First-principles data

Q: What does HSEsol give for neutral antisite ruthenium on the thorium sublattice in ThRuSi3 (space group #107) (calculated in a cell of 25 atoms)?
A: The density of states within about 0.4 eV of the Fermi level is 0.279 states/eV per atom.

Q: What does MGGAC give for a sheet of AgHS (space group #39) (1L nanosheet)?
A: The ionization energy is 5.8 eV.

Q: What does TPSS give for Ba4Sr2AlGaO2 (space group I4/mmm) (remark: doubtful: it includes the strain energy of another functional's geometry)?
A: The formation energy is -1.2 eV per atom.

Q: What does BEEF-vdW give for the (100) surface of Cs2IrClBr5 (space group I4mm) (11.0 Å film)?
A: The magnetic moment is 0.1 μB per atom.

Q: What does PBEsol give for Rh3Bi2Se2 (space group #12)?
A: The density of states within about 0.4 eV of the Fermi level is 0.503 states/eV per atom, the shear modulus (Hill average) is 29.66 GPa, the Young's modulus (Hill average) is 78.58 GPa and the Poisson's ratio (Hill average) is 0.325.

Task: estimate the MACE-MPA-0 (machine-learned potential) result for a neutral Br vacancy (4-fold site) in Na2HgBr4 (space group Cmmm) (28-atom cell, from the pure elements).
Answer: formation energy 1.5 eV

Task: estimate the PBEsol+DMFT result for the neutral silicon vacancy in GdFeSi (space group #129) (calculated in a cell of 24 atoms).
Answer: largest lasting moment of a d shell in the paramagnet 0.896 μB and largest instantaneous moment of a d shell 1.947 μB

Task: estimate the vdW-DF3-opt2 result for Ti4Rh4AsP3 (space group P-43m).
Answer: hole mass (harmonic mean over directions) 0.601 m_e and energy of mixing from TiRhAs and TiRhP in the F-43m structure 3.975 meV/atom

Q: What does HSE06 give for cadmium replacing indium in InAlP2 (space group #122) (site fraction 1/8)?
A: The calculated widest gap near the Fermi level is 2.297 eV and the calculated gap between filled and empty levels is 0.000 eV.
In the lab, In0.5Al0.5P (zincblende random alloy, F-43m) shows a smallest direct gap of 2.6 eV (film, low-temperature optical absorption).

Q: What does PBEsol give for Fe2CoB2 (space group #127)?
A: The transverse speed of sound in a polycrystal is 4.071 km/s and the elastic Debye temperature is 669.2 K.

Task: estimate the HSE06 result for a (001) film of Ta2Rh2In (thickness: approx. 8 Å, indexing: ordered cell, substitution: Mo for outermost Ta).
Answer: work function 4.3 eV

Task: estimate the PBE0@PBE result for Ga2SeS (space group #160).
Answer: calculated smallest direct gap 2.729 eV

Task: estimate the r2SCAN result for a (101) slab of NbPd (space group #123) (6.9 Å thick film).
Answer: surface energy 2.1 J/m²

Task: estimate the r2SCAN result for a (100) slab of Ti2Mo3Si4 (space group #14) (12.3 Å thick film).
Answer: mean distance to the nearest neighbour 2.466 Å, distance between the film's outermost nuclei 11.36 Å and shortest distance between two atoms 2.379 Å

Task: estimate the SOGGA result for palladium replacing titanium in TiS3 (space group #11) (site fraction 1/8) (remark: doubtful: it includes the strain energy of another functional's geometry).
Answer: substitution energy 4.4 eV

Q: What does r2SCAN+SOC give for Ca3Bi2Sb (space group P63/mcm) (remark: doubtful: it includes the strain energy of another functional's geometry)?
A: The formation energy is -1.0 eV per atom.

Task: estimate the r2SCAN result for a neutral Nb interstitial in NbTi2Si2C5 (space group P3m1) (30-atom cell).
Answer: largest shift of a host atom 1.869 Å

Q: What does LDA give for a (101) slab of HfMoN (space group #129) (8.8 Å thick film) (remark: doubtful: it includes the strain energy of another functional's geometry)?
A: The surface energy is 3.6 J/m².

Task: estimate the PBEsol result for Mg5La4Y (space group P4/mmm).
Answer: elastic constant C33 49.77 GPa, elastic constant C44 40.89 GPa and Poisson's ratio (Hill average) 0.255

Task: estimate the HSE06 result for CoPdCuSn (space group #156).
Answer: density of states within about 0.2 eV of the Fermi level 0.293 states/eV per atom and mean Fermi velocity 4.430 10⁵ m/s

Task: estimate the HSE06 result for FeSi2 (space group #64) (remark: doubtful: it includes the strain energy of another functional's geometry).
Answer: formation energy -0.1 eV per atom
Experiment gives it a formation enthalpy of -19.4 kcal/mol (β-lebeauite, 298 K).

Task: estimate the LDA result for P substituting for S (site 2 of 2) in Ga3Se2S (space group P3m1) (1 in 6) (remark: doubtful: it includes the strain energy of another functional's geometry).
Answer: substitution energy 1.9 eV

Q: What does SevenNet-0+D3(BJ) (machine-learned potential) give for HfSSe (space group #15)?
A: The volume is 23 Å³ per atom.

Q: What does LDA give for a neutral Ti vacancy (site 3 of 3) in LiTi3O6 (space group R3) (40-atom cell, from the pure elements) (remark: doubtful: it includes the strain energy of another functional's geometry)?
A: The formation energy is 3.9 eV.

Q: What does HSE06 give for a (311) slab of MoO2 (space group #225) (8.9 Å thick film)?
A: The magnetic moment is 0.7 μB per atom.

Task: estimate the HSE06 result for NaLi3S4 (space group C222) (remark: doubtful: it includes the strain energy of another functional's geometry).
Answer: energy of mixing from LiS and NaS in the I4/mmm structure 22.35 meV/atom

Q: What does LDA give for titanium replacing tungsten in WB2 (space group #166) (7.14% Ti substitution)?
A: The density of states within about 0.4 eV of the Fermi level is 0.282 states/eV per atom.

Q: What does HSEsol give for BaMg2PtAg (space group #42)?
A: The density of states within about 0.4 eV of the Fermi level is 0.376 states/eV per atom.

Task: estimate the r2SCAN result for In3AlP2As2 (space group #35).
Answer: hole mass (harmonic mean over directions) 0.205 m_e

Q: What does PBEsol give for a (100) slab of BaI4 (space group #2) (11.5 Å thick film)?
A: The surface energy is 0.1 J/m².

Task: estimate the SCAN+rVV10 result for Mg8PSe7 (space group Cm) (far pair) (remark: doubtful: it includes the strain energy of another functional's geometry).
Answer: interaction energy of the pair (negative for attraction) -0.038 eV

Q: What does PET-OMat-S (machine-learned potential) give for neutral interstitial arsenic in CaNi2SiAs (space group #107) (25-site supercell, all Δμ = 0 relative to the elemental phases)?
A: The formation energy is 3.3 eV.